Simulation summary

| Formula | Symmetry | Case | Theory | Result | lab value |
|---|---|---|---|---|---|
| tetragonal LaB2C2 | P4/mbm | biaxial ε∥ = +1%, (001) plane | DFT (PBE) | average volume per atom 11.8 A^3/atom | unstrained LaB2C2 (P4/mbm): volume = 11.55 Å³/atom (diffraction) |
| rhombohedral AlInO3 | R-3c | - | MACE-MPA-0 (machine-learned potential) | formation energy from the elements -2.35 eV/atom | - |
| monoclinic ordered Si0.5Ge0.5 | Cm | - | PET-OMat-S (machine-learned potential) | formation energy from the elements 0.02 eV/atom | - |
| rhombohedral ordered PbS0.5Se0.5 | R-3m | - | DFT (PBE) | mass density 7.641 g/cm³; mean nearest-neighbour distance 3.037 angstrom; length of lattice vector a 4.322 angstrom; unit cell dimension c 21.18 angstrom; mean Pb-site bond distance (CN = 6) 3.057 angstrom | - |
| tetragonal BaFCl | P4/nmm | biaxial ε∥ = -1.5%, (100) plane | GW (G0W0@PBE) | calculated lowest direct band-gap energy E_dir 7.885 eV | - |
| monoclinic Al4GaYN6 | Cm | (100) in-plane biaxial strain of +4.5%, no out-of-plane cell relaxation | DFT (PBEsol) | mean nearest-neighbour distance 1.961 angstrom; distance from gallium to the closest atom in its first coordination shell 1.954 angstrom; largest Ga–ligand distance in the first coordination shell 2.074 angstrom | - |
| monoclinic Ga5InAs6 | Cm | - | GFN1-xTB (tight binding) | average volume per atom 24.2 A^3/atom | - |
| Cr4ZnSiC2 | P-6m2 | +0.8% biaxial strain in the (0001) plane | r2SCAN meta-GGA | N(E) within ~0.2 eV of EF 0.594 states/eV per atom | - |